Computed values

Formula  Symmetry  System  Theory  Remark  Result  experiment
Rb2SnAs2  Ibam  -  AM05  -  computed band gap 0.76 eV  -
CuIn3As2S2  P-4m2  on the lattice of CuIn3P2S2  HSE06  -  lowest optical phonon at the zone centre (negative if imaginary) 41.91 cm⁻¹  -
GaInAl₂O₆  #164  -  r²SCAN  -  volume 10.2 Å³ per atom  -
Zn₄SSe₂Te  #160  -  r²SCAN+SOC  -  volume 23.3 Å³ per atom  -
Mn2FeGe  F-43m  -  r²SCAN  doubtful  longitudinal speed of sound in a polycrystal 4.772 km/s; transverse speed of sound in a polycrystal 1.959 km/s; elastic Debye temperature 283.5 K  -
Ta₅V  #123  +1.5% uniaxial strain along [110]  r²SCAN  -  density of states within about 0.2 eV of the Fermi level 1.411 states/eV per atom; energy relative to the unstrained cell 2.058 meV/atom; uniaxial stress, positive in tension 2.388 GPa  -
SrMg2Sb2  P-3m1  -  PBEsol  -  computed band gap 0.88 eV  -
platinum monosulfide  #131  -  revPBE0  -  computed band gap 2.39 eV  optical gap = 1.4 eV (at an unstated temperature, by diffuse reflectance)
alpha-TiPt  -  -  HSE06  without LO-TO splitting  highest zone-center phonon frequency 260 cm⁻¹  -
2H-YCuO₂  #194  -1% biaxial strain in the (0001) plane  PBEsol  -  static dielectric constant 10.8  -
BaCo₂Cu  #8  -  r²SCAN  -  volume 20.4 Å³ per atom  -
Li₄SrP₂  #166  -  PBEsol  without LO-TO splitting  highest zone-center phonon frequency 457 cm⁻¹  -
Hf₅ZrO₃  #157  -  r²SCAN  -  density 12.34 g/cm³; lattice constant a 5.565 Å; lattice constant c 5.177 Å; mean distance from the Hf site to its first shell of neighbours 2.884 Å  -
indium(III) phosphate  #63  on the lattice of BiPO4  PBEsol  doubtful  static dielectric constant 44.7  -
indium(III) arsenate  #88  -  PBEsol  -  bulk modulus 158 GPa  -
Zr₂ZnAl  #47  -  LDA  -  density of states within about 0.2 eV of the Fermi level 0.672 states/eV per atom; mean Fermi velocity 3.762 10⁵ m/s  -
dicobalt nitride  #58  +2.4% biaxial strain in the (001) plane  r²SCAN  without LO-TO splitting  highest zone-center phonon frequency 592 cm⁻¹  -
CaCl2  P42/mnm  -  HSE06@PBE  -  computed smallest direct gap 6.987 eV  CaCl2 (Pnnm): band gap = 10.5 eV (single crystal, XPS and quantum yield)
Sc3Pd2Zn  P4/mmm  -  LDA  doubtful: it includes the strain energy of another functional's geometry  formation energy -0.74 eV per atom  -
AgBi3O6  P2/m  on the lattice of CuBi3O6  r²SCAN  -  lowest optical phonon at the zone centre (negative if imaginary) 48.77 cm⁻¹  -
AlIn₃N₄  #215  on the lattice of ScIn3N4  HISS  -  computed band gap 1.93 eV  -
lanthanum indate  #194  -  LDA  -  volume 15.3 Å³ per atom  LaInO3 (Pnma): volume = 13.97 Å³/atom (295 K, diffraction)
La2Au2SbP  P3m1  -  PET-OMat-S (machine-learned potential)  -  elastic constant C44 39.46 GPa; Poisson's ratio (Hill average) 0.298; longitudinal speed of sound in a polycrystal 3.664 km/s; transverse speed of sound in a polycrystal 1.964 km/s; elastic Debye temperature 222.9 K  -
Mg3Sb2  P-3m1  -  r²SCAN  -  volume 26.2 Å³ per atom  volume = 26.18 Å³/atom (diffraction)